DFT results

crystal	space group	case	theory	remark	result	lab value
YAgAl	Imm2	-	r2SCAN	-	formation energy from the elements -0.5 eV/atom	-
cubic O3TiV	Pm-3m, No. 221	-	r2SCAN	not the ground state	DOS within ~0.2 eV of E_F 0.635 states/eV per atom; near-E_F spin polarization 99.99 %; maximum local spin moment 2.753 μB	-
cubic Ga3MnSr	Pm-3m, No. 221	-	PBEsol	-	incompressibility 69 GPa	-
tetragonal Fe5GaSi2	I4/mmm, No. 139	-	LDA	-	volume per atom 10 Å³/atom	-
monoclinic lanthanum pyrosilicate	P21, No. 4	-	PBEsol	-	volume per atom 11 Å³/atom	La2Si2O7 (P-1): volume 13.17 Å³/atom (diffraction)
orthorhombic CdPbRb2	Cmcm, No. 63	-	SevenNet-l3i5 (machine-learned potential)	-	formation energy from the elements -0.2 eV/atom	-
Ti2Ru7	Fmmm	+1.5% uniaxial strain along [001]	optB88-vdW	-	DOS within ~0.2 eV of E_F 1.279 states/eV per atom	-
C7H11NO5	P-1	-2% uniaxial strain along [010]	HSE06+D3(BJ)	doubtful	CBM effective mass 6.59 mₑ	-
monoclinic digallium trisulfide	Cm, No. 8	-	GLLB-SC	doubtful	reciprocal of the direction-averaged inverse hole effective mass 1.193 mₑ	-
trigonal Pb2SrTe3	P-3m1, No. 164	keeping the SrCa2Te3 lattice	HSE12s	-	computed smallest direct gap 1.596 eV; median of the energy distribution of optical transitions 3.376 eV	-
SrMnNiGe2	C2	-	PBEsol	-	unit cell dimension a 5.772 angstrom; unit cell dimension b 16.92 angstrom; c-axis lattice parameter 6.089 angstrom; volumetric mass density 6.570 g cm⁻³; mean nearest-neighbour distance 2.523 angstrom; angle between the a and c axes of the conventional cell 117.9 deg	-
1T-zirconium(IV) telluride	P-3m1, No. 164	under +2.4% shear between [11-20] and [1-100]	HSE06+D3(BJ)	-	DOS within ~0.2 eV of E_F 0.136 states/eV per atom	-
RbPrSe2	R-3m	-	PBEsol	-	mean carrier speed at the Fermi energy 0.406 10⁵ m/s; near-E_F spin polarization 100 %; maximum local spin moment 1.933 μB	-
BiPO4	Cmcm	-	r2SCAN	-	median of the energy distribution of optical transitions 7.987 eV	-
monoclinic C4H12AgN2O6	C2/c, No. 15	-	rVV10	-	volumetric mass density 2.254 g cm⁻³; mean nearest-neighbour distance 1.145 angstrom; unit cell dimension a 14.48 angstrom; unit cell dimension b 5.581 angstrom; c-axis lattice parameter 11.66 angstrom; angle between the a and c axes of the conventional cell 114.0 deg	-
trigonal S8Ta2VW	P3m1, No. 156	-	r2SCAN+rVV10	-	unit cell dimension a 3.257 angstrom; c-axis lattice parameter 24.60 angstrom; volumetric mass density 6.271 g cm⁻³; mean nearest-neighbour distance 2.428 angstrom	-
rhombohedral ordered Ga0.5Al0.5P	R3m, No. 160	-	revTPSS	-	reciprocal of the direction-averaged inverse hole effective mass 0.279 mₑ	-
orthorhombic CuNbPd6	Amm2, No. 38	-	r2SCAN	-	first-shell Pd bond distance (max.) 2.866 angstrom	-
rhombohedral Ge3Hf2Nb2	R-3m, No. 166	-	PBEsol	-	volume per atom 19 Å³/atom	-
Ga3AlO6	Cmc21	-	HSE06	-	volume per atom 10 Å³/atom	-
orthorhombic Co6FeNiPd2	Amm2, No. 38	-	r2SCAN	-	magnetic moment per atom 1.5 μB per atom	-
orthorhombic BaHg4Sr2	Immm, No. 71	-	PET-OMat-S (machine-learned potential)	without LO-TO splitting	highest-frequency Γ mode without LO–TO splitting 101 cm^-1	-
dhcp aluminium	-	+0.75% (0001) biaxial strain	EAM (force field)	without LO-TO splitting	highest-frequency Γ mode without LO–TO splitting 314 cm^-1	-
triclinic Br4C4S3	P-1, No. 2	-	DSH	-	computed smallest direct gap 4.077 eV	-
tetragonal ordered BaSrSi0.5Ge0.5	P-4m2, No. 115	-	vdW-DF-C09	-	volume per atom 39 Å³/atom	-
monoclinic AuCuZn4	C2/m, No. 12	-	PBEsol	-	incompressibility 125 GPa	-
tetragonal Se4Ti5	I4/m, No. 87	-	SevenNet-l3i5 (machine-learned potential)	-	formation energy from the elements -1.1 eV/atom	-
rhombohedral Hf5N3Tl2	R-3m, No. 166	-	PBEsol	-	formation energy from the elements -1.2 eV/atom	-
KAuSe2O8	P-1	-	WC	doubtful	CBM effective mass 4.52 mₑ	-
altaite (lead monotelluride)	-	under +1.2% shear between [110] and [001]	rSCAN	-	strain energy per atom 0.243 meV/atom; τ 0.188 GPa	-
rhombohedral GdHO	R-3m, No. 166	-	HSE06	-	computed band gap 3.6 eV	-
orthorhombic ordered PbS0.25Se0.5Te0.25	F222, No. 22	+1.5% (110) biaxial strain	PBEsol	doubtful: it relaxed to a cell whose proportions differ from the given one's by over 8%	strain energy per atom 3.773 meV/atom; direction-averaged in-plane stress σ_ip (positive for tension) 1.376 GPa	-